Simulation summary

crystal & symmetry & system & theory & remark & volume [A^3/atom] & experiment \\
\hline
Mn3Pd3Pt2Ni2 & P4mm, No. 99 & - & PBEsol & - & 13 & - \\
Pb7S3SeTe3 & R3m & -1.5% biaxial strain in the (10-10) plane & r2SCAN & - & 30 & - \\
Pb2CdSnTe4 & R-3m, No. 166 & - & HSE06 & - & 32 & - \\
Co2TaSi2 & I4/mmm & +1.2% biaxial strain in the (100) plane & r2SCAN & - & 13 & - \\
Hg3Zn3Se4Te2 & P3m1, No. 156 & - & LDA & - & 27 & - \\
Y3Sc3Al2N8 & R3m, No. 160 & - & HISS+SOC & - & 12 & - \\
Ta2CN & P4/mmm, No. 123 & - & r2SCAN & - & 11 & - \\
In3GaP2As2 & C2, No. 5 & - & HSE06 & doubtful: the cell may not be fully relaxed & 26 & - \\
Nb4Pt5Pd & P4/mmm, No. 123 & - & PET-MAD-S 1.6 (machine-learned potential) & - & 16 & - \\
Zr2SnSSe5 & Cm & +1.6% biaxial strain in the (001) plane & BEEF-vdW & - & 29 & - \\
C5H10N2Te2 & C2/c, No. 15 & pressure: 2 GPa & r2SCAN+D3(BJ) & - & 10 & - \\
Ti3Cu2Al4 & C2/m, No. 12 & - & PBEsol & - & 15 & - \\
CaReF6 & R-3, No. 148 & uniaxial strain ∥ [0001]: -2.4% & r2SCAN & doubtful: it relaxed to a cell whose proportions differ from the given one's by over 8% & 16 & - \\
MoIrCo & P21/m & - & MACE-MPA-0 (machine-learned potential) & - & 13 & - \\
Na2TaVS4 & P-62m, No. 189 & - & r2SCAN & - & 17 & - \\
RhSn & P213 & at 4.5 GPa & PBEsol & - & 16 & RhSn (P213) at ambient pressure: volume = 16.90 Å³/atom (diffraction) \\
Tl2RuCl2Br4 & C2/m, No. 12 & biaxially strained by -0.75% in the (010) plane & SevenNet-l3i5 (machine-learned potential) & - & 31 & - \\
Ta3Nb3In2 & I4mm, No. 107 & - & HSE06 & - & 19 & - \\
Pb3SSe2 & P-3m1, No. 164 & biaxially strained by +0.75% in the (0001) plane & PBEsol & - & 28 & - \\
VCrIr10 & Imm2, No. 44 & - & PET-OMat-S (machine-learned potential) & - & 14 & - \\
NbVPt2 & P4/mmm, No. 123 & - & PBEsol & - & 15 & - \\
BaLa2FeO6 & R-3, No. 148 & - & MACE-MPA-0 (machine-learned potential) & - & 17 & - \\
Ta2Co2Al & P4/mbm, No. 127 & - & MACE-MPA-0 (machine-learned potential) & - & 14 & - \\
B8 BeTe & - & pressure: 20 GPa & PET-OMAD-S (machine-learned potential) & - & 15 & - \\
Co3Pt2Cu & C2/m, No. 12 & biaxially strained by -1.5% in the (001) plane & r2SCAN & - & 13 & - \\
KYHfTiO6 & F-43m, No. 216 & pressure: 8 GPa & MS1 & - & 12 & - \\
Sn3Si6C & Imm2, No. 44 & biaxially strained by -0.5% in the (001) plane & PET-OMAD-S (machine-learned potential) & - & 21 & - \\
LuWO4 & Cmmm, No. 65 & - & HSE06 & - & 13 & - \\
InAl4N2P3 & R3m, No. 160 & - & SevenNet-0+D3(BJ) (machine-learned potential) & - & 17 & - \\
TaMo3 & Immm, No. 71 & uniaxial strain ∥ [001]: -2% & PET-OMAD-S (machine-learned potential) & - & 16 & - \\
Zn3Se2Te & I-4m2, No. 119 & - & HSE06 & - & 25 & - \\
MgSiBi2 & P4/mmm & - & r2SCAN & - & 25 & - \\